Simulation summary

Formula, Symmetry, System, experiment, Method, Remark, Result
V6CrGe, Pm-3, +1.2% uniaxial strain along [001], -, r2SCAN, -, electronic density of states near the Fermi level (within about 0.2 eV) 0.796 states/eV per atom; strain energy per atom 1.599 meV/atom; longitudinal stress in uniaxial tension (+) or compression (−) 3.268 GPa
Co2Ag3Ni3, Amm2, -, -, PBEsol+DMFT, -, maximum long-time d-shell magnetic moment in the paramagnetic phase 1.247 Bohr magnetons; maximum instantaneous local moment of a d shell 1.728 Bohr magnetons; quasiparticle mass renormalization 3.099
orthorhombic PdSiS, Pca2₁, -, -, PBEsol, -, Voigt–Reuss–Hill shear modulus 67.96 GPa; Young's modulus (Voigt–Reuss–Hill average) 175.1 GPa; Poisson's ratio (Hill) 0.288; polycrystalline longitudinal elastic wave velocity vl 6.291 km/s; polycrystalline shear wave velocity 3.431 km/s
Hf2FeZn, P4/mmm, -, -, rSCAN, -, electronic density of states near the Fermi level (within about 0.2 eV) 0.563 states/eV per atom; mean magnitude of the group velocity on the Fermi surface 3.475 10⁵ m/s; spin polarization around the Fermi energy 5.23 %; largest atomic spin magnetic moment 1.395 Bohr magnetons
SrHfTeO6, P312, -, -, SevenNet-l3i5 (machine-learned potential), -, E_f -2.40 eV/atom
monoclinic Pb₂Cd₄Se₃Te₃, Cm, -, -, PBEsol+D3(BJ), doubtful: it includes the strain energy of another functional's geometry, E_f -0.24 eV/atom
delta′-NbN, P63/mmc, -, -, HISS+SOC, -, electronic density of states near the Fermi level (within about 0.2 eV) 0.123 states/eV per atom
tetragonal Fe₄N₃, I4/mmm, spin-restricted, -, rMS-RPBEl, -, calculated VBM–CBM gap 0.00 eV
Sb3P5O14, P-1, -, -, HLE17, -, calculated minimum direct band gap 2.925 eV
thortveitite-type copper pyroarsenate, -, uniaxial strain ∥ [001]: +1.6%, -, r2SCAN, -, maximum first-shell Cu–neighbour separation r_max 1.981 angstrom; mean strain normal to the load axis -0.458 %
Fe5Pt3, I-4m2, at 6 GPa, -, PBEsol, -, a-axis lattice constant 3.681 angstrom; length of lattice vector c 14.83 angstrom; ρ 14.29 g cm⁻³; mean NN distance 2.564 angstrom; smallest first-neighbour distance of platinum 2.555 angstrom; maximum first-shell Pt–neighbour separation r_max 2.667 angstrom
orthorhombic zirconium pentatelluride (ZrTe₅), Cmcm, under biaxial strain of -2% in the (001) plane, "ZrTe5 (Cmcm): a = 3.96, b = 14.5, c = 13.78 Å (powder X-ray diffraction, on the paper's own axes); unstrained ZrTe5 (Cmcm): density 6.102 g/cm³ (X-ray lattice constants)", r2SCAN+D3(BJ), -, a-axis lattice constant 3.936 angstrom; unit-cell parameter b 14.45 angstrom; length of lattice vector c 13.81 angstrom; ρ 6.167 g cm⁻³; mean NN distance 2.877 angstrom; smallest first-neighbour distance of tellurium 2.763 angstrom